First-principles data

Q: What does r²SCAN give for PbSc2B2O7 (R32) (remark: doubtful)?
A: The electron effective mass is 1.98 electron masses.

Q: What does HSE06@PBE give for fluorite CdF2 (Fm-3m) (with the lattice vectors of CaF2)?
A: The calculated smallest direct gap is 5.455 eV.
In experiments on unstrained CdF2 (Fm-3m), the smallest direct gap is 8.4 eV.

Q: What does LDA give for hexagonal ZnMg (P-6m2) ((0001) in-plane biaxial strain of +0.75%)?
A: The volume is 17 Å³ per atom.

Q: What does r²SCAN give for cubic IrSi (F-43m)?
A: The density of states within about 0.2 eV of the Fermi level is 0.353 states/eV per atom and the mean Fermi velocity is 8.780 10⁵ m/s.

Q: What does WC give for rhombohedral Zn3Cd2S5 (R3m) ((11-20) in-plane biaxial strain of -2%)?
A: The electron effective mass is 0.16 electron masses.

Q: What does HSE06@PBE give for orthorhombic Mo3WS6Se2 (Pmm2) (+2.4% [100]/[001] shear strain)?
A: The calculated band gap is 1.4 eV.

Task: estimate the PBE result for orthorhombic Cd3SeTe2 (C222).
Answer: density of states within about 0.2 eV of the Fermi level 0.009 states/eV per atom

Q: What does revPBE give for InGa2P3 (R3)?
A: The volume is 24 Å³ per atom.

Q: What does PBEsol give for B2 AlIr?
A: The mean Fermi velocity is 4.607 10⁵ m/s.

Q: What does PBE0@PBE give for K2ReCl6 (Fm-3m) (on the lattice of K2ReBr6)?
A: The calculated band gap is 3.7 eV.

Task: estimate the r²SCAN result for YTaO4 (Cmmm).
Answer: density 6.955 g/cm³, mean distance to the nearest neighbour 2.026 Å, lattice constant a 6.923 Å, lattice constant b 7.139 Å, lattice constant c 3.225 Å and mean distance from the Y site to its 6 nearest neighbours 2.242 Å
Experiment gives YTaO4 (phase not stated) a density of 7.5 g/cm³ (Nb-activated phosphor).

Q: What does r²SCAN give for Ba2TaRuO6 (P4/mmm) (-2% uniaxial strain along [100])?
A: The magnetic moment is 0.1 μB per atom.